With PBEsol, we obtain for tetragonal Al2 N4 Sc1 Y1 (P4mm, no. 99) (remark: doubtful: the gap is so narrow that the bands may be crossed or inverted) a calculated lowest direct bandgap of 0.139 eV.

Calculations on cubic CsSrCl3 (Pm-3m) with WC yield a calculated lowest direct bandgap of 5.146 eV.

Calculations on double perovskite cesium sodium bismuth chloride with PBEsol yield a calculated lowest direct bandgap of 3.841 eV.

With GW (G₀W₀@PBE), we obtain for zinc-blende BP (F-43m) a calculated lowest direct bandgap of 4.294 eV. Experimentally, BP (F-43m) has a smallest direct gap of 4.25 eV (film, photo- and electroreflectance).

With PBEsol, we obtain for tetragonal B2 Ga1 P3 (I-4m2, no. 119) a calculated lowest direct bandgap of 0.379 eV.

Calculations on tetragonal O4 Si1 Sn1 (I-4, no. 82) with PBE0@PBE yield a calculated lowest direct bandgap of 6.177 eV.

Calculations on rhombohedral Ba2 Cl1 Cu1 O2 (R-3m, no. 166) (uniaxial strain ∥ [0001]: +1%) with HSE06 yield a calculated lowest direct bandgap of 3.967 eV.

Calculations on cubic gallium arsenide (-3% biaxial strain parallel to (111)) with r2SCAN+rVV10 yield a calculated lowest direct bandgap of 1.132 eV. As measured, unstrained GaAs (cubic, F-43m) has a band gap of 1.4 eV (298 K).